PtCuAl2 (P2/m, no. 10) / PBEsol / density: 9.312 g/cm³ / average nearest-neighbor distance ⟨d_NN⟩: 2.608 Å / a-axis lattice constant: 4.398 Å / lattice parameter b: 2.828 Å / c-axis length: 4.805 Å / ∠(a, c) of the conventional cell: 111.1 °
Ba4SeO3 (Pm-3m) / PBEsol / density: 5.522 g/cm³ / average nearest-neighbor distance ⟨d_NN⟩: 2.940 Å / a-axis lattice constant: 5.881 Å / mean O–neighbor distance (6 nearest neighbors): 2.940 Å / mean Se–neighbor distance (6 nearest neighbors): 2.940 Å
zinc-blende cadmium(II) sulfide, +1.2% biaxial strain in the (001) plane / PBEsol / density: 4.809 g/cm³ / average nearest-neighbor distance ⟨d_NN⟩: 2.531 Å / shortest bond length from Cd to its first coordination sphere: 2.531 Å / longest Cd bond length in the first coordination shell: 2.531 Å / strain component in the direction normal to (001): -1.808 %; vs expt.: unstrained CdS (cubic, F-43m): density = 4.82 g/cm³
rock-salt lead(II) selenide, +4.5% uniaxial strain along [001] / PBEsol / density: 8.082 g/cm³ / average nearest-neighbor distance ⟨d_NN⟩: 3.038 Å / shortest bond length from Pb to its first coordination sphere: 3.038 Å / longest Pb bond length in the first coordination shell: 3.186 Å / mean transverse normal strain: -0.343 %; vs expt.: unstrained PbSe (Fm-3m): density = 8.3 g/cm³
ReGa2 (P6_3/mmc, no. 194) / r2SCAN / density: 11.26 g/cm³ / average nearest-neighbor distance ⟨d_NN⟩: 2.493 Å / a-axis lattice constant: 3.506 Å / c-axis length: 9.023 Å / average Ga-site bond length (3 nearest neighbors): 2.464 Å
La4BiSb3 (Pm-3m, no. 221) / PBEsol / density: 6.911 g/cm³ / average nearest-neighbor distance ⟨d_NN⟩: 3.238 Å / a-axis lattice constant: 6.475 Å / mean Sb–neighbor distance (6 nearest neighbors): 3.238 Å / mean Bi–neighbor distance (6 nearest neighbors): 3.238 Å
fluorite CdF2 (Fm-3m) / PBEsol / density: 6.369 g/cm³ / average nearest-neighbor distance ⟨d_NN⟩: 2.335 Å / a-axis lattice constant: 5.393 Å / average Cd-site bond length (8 nearest neighbors): 2.335 Å; vs expt.: density = 6.33 g/cm³ (298 K), a = 5.39 Å (cF12)
germanium triphosphide (R-3m, no. 166) / PBEsol / density: 4.035 g/cm³ / average nearest-neighbor distance ⟨d_NN⟩: 2.292 Å / a-axis lattice constant: 7.043 Å / c-axis length: 9.516 Å / average Ge-site bond length (6 nearest neighbors): 2.602 Å; vs expt.: a = 7.05, c = 9.932 Å (diffraction)
HgAl2S4 (I-4) / PBEsol / density: 4.104 g/cm³ / average nearest-neighbor distance ⟨d_NN⟩: 2.304 Å / a-axis lattice constant: 5.508 Å / c-axis length: 10.21 Å / mean Al–neighbor distance (4 nearest neighbors): 2.264 Å; vs expt.: density = 4.11 g/cm³ (tetragonal, chalcopyrite type, X-ray density), a = 5.477 Å (tetragonal, chalcopyrite type)
AgAl3 (P4/mmm, no. 123) / PBEsol / density: 4.823 g/cm³ / average nearest-neighbor distance ⟨d_NN⟩: 2.818 Å / a-axis lattice constant: 2.857 Å / c-axis length: 7.963 Å / average Ag-site bond length (12 nearest neighbors): 2.822 Å
AuSn2 (Fm-3m) / PBEsol / density: 9.686 g/cm³ / average nearest-neighbor distance ⟨d_NN⟩: 2.892 Å / a-axis lattice constant: 6.678 Å / average Au-site bond length (8 nearest neighbors): 2.892 Å; vs expt.: AuSn2 (ε, orthorhombic, Pbca): density = 10.07 g/cm³
Nb3In (Pm-3n, no. 223) / r2SCAN / density: 8.743 g/cm³ / average nearest-neighbor distance ⟨d_NN⟩: 2.732 Å / a-axis lattice constant: 5.307 Å / mean In–neighbor distance (12 nearest neighbors): 2.967 Å; vs expt.: a = 5.3 Å (A15)